First-principles data

## Rb2Te in #164
r2SCAN+rVV10 results
mass per unit volume: 3.79 g/cm3
cohesive energy of the solid: 2.46 eV/atom
measured: Rb2Te (phase not stated): density 3.62 g/cm³ (pycnometric)

## FeF2 in C2/m, start: HSE06
G0W0@HSE06 results
QP energy gap E_g from HSE06-based G0W0: 5.28 eV
minimum spin-conserving direct band gap (HSE06+G0W0): 6.14 eV
CBM exchange splitting (G0W0, HSE06 starting point): 0.73 eV
splitting between majority- and minority-spin valence band edges in HSE06-based G0W0: 2.24 eV

## karrooite (Ti2MgO5) in #63
G0W0 with the Bethe-Salpeter equation (from r2SCAN) results
theoretical G0W0+BSE optical gap: 4.25 eV
lowest zero-momentum exciton energy E_X (G0W0/BSE): 4.30 eV
theoretical binding energy of the exciton associated with the optical gap: 0.67 eV
measured: band gap 3.6 eV (298 K)

## Co5Li10I24 in #2
r2SCAN+rVV10 results
mass per unit volume: 4.91 g/cm3
energy above the lowest-energy combination of other phases: 67 meV/atom
cohesive energy of the solid: 2.68 eV/atom

## FeAgO2 in #122
r2SCAN+U results
atomic volume: 13.9 Å^3/atom
measured: FeAgO2 (R-3m): volume 12.39 Å³/atom (diffraction)

## V3Ti4C2N5 in #166
r²SCAN results
mass per unit volume: 5.63 g/cm3
energy above the lowest-energy combination of other phases: 50 meV/atom
cohesive energy of the solid: 6.56 eV/atom
density of states at the Fermi level: 0.43 per eV per atom

## GaZn2CuTe4 in #121
r2SCAN with spin-orbit coupling results
r2SCAN spin splitting at the conduction band minimum: 0.000 meV
CBM Rashba splitting parameter calculated with r²SCAN: 0.01 eV Å
valley splitting energy at the top of the valence band with the r2SCAN meta-GGA: 0.000 meV

## NaSrO2H in #129
r2SCAN+rVV10 results
mass per unit volume: 3.45 g/cm3
energy above the lowest-energy combination of other phases: 110 meV/atom
cohesive energy of the solid: 4.21 eV/atom

## YSCl in #59
r2SCAN+rVV10 results
atomic volume: 26.5 Å^3/atom

## WSeBr3 in C2/m
r2SCAN+rVV10 results
atomic volume: 26.8 Å^3/atom

## TiCaF6 in #148
r²SCAN results
magnetization M: 0.00 μB/atom

## WO2Cl2 in #42
PBE results
atomic volume: 23.9 Å^3/atom

## Zn2AgSr2P3 in #164
r²SCAN results
ΔE_f: -0.83 eV/atom

## Cu4NaTe3 in #187
r²SCAN results
atomic volume: 22.1 Å^3/atom

## CdBr2 in Pnnm
r²SCAN results
magnetization M: 0.00 μB/atom

## Ca3MnO7H5 in #2
r2SCAN+U+rVV10 results
magnetization M: 0.00 μB/atom

## NiBaSi3 in #107
r²SCAN results
bulk elastic modulus: 80 GPa

## Al4Re2Eu in #139
r²SCAN results
magnetization M: 0.99 μB/atom

## PtBaSi in #187
r²SCAN results
mass per unit volume: 7.80 g/cm3
density of states at the Fermi level: 0.93 per eV per atom

## U2PbSrO8 in #166
r2SCAN+rVV10 results
bulk elastic modulus: 153 GPa

## V2La2O3Se2 in #139, double counting: following, kelvin: 600
PBEsol+DMFT at 600 K, paramagnetic results
theoretical energy gap of the paramagnetic state from dynamical mean-field theory: 1.0 eV
largest long-lived local moment along one axis in paramagnetic DMFT: 2.8 Bohr magnetons
maximum instantaneous local moment along a single axis (DMFT): 2.95 Bohr magnetons

## TiO2 in #12
r²SCAN results
ΔE_f: -3.26 eV/atom
measured: TiO2 (phase not stated): formation enthalpy -944.7 kJ/mol, or -3.2639 eV/atom (from enthalpy of combustion of the metal)

## TaTiCrO6 in #102
r2SCAN+U results
magnetization M: 0.00 μB/atom

## ZnO2 in Pa-3
r²SCAN results
ΔE_f: -0.89 eV/atom
measured: formation enthalpy -300 kJ/mol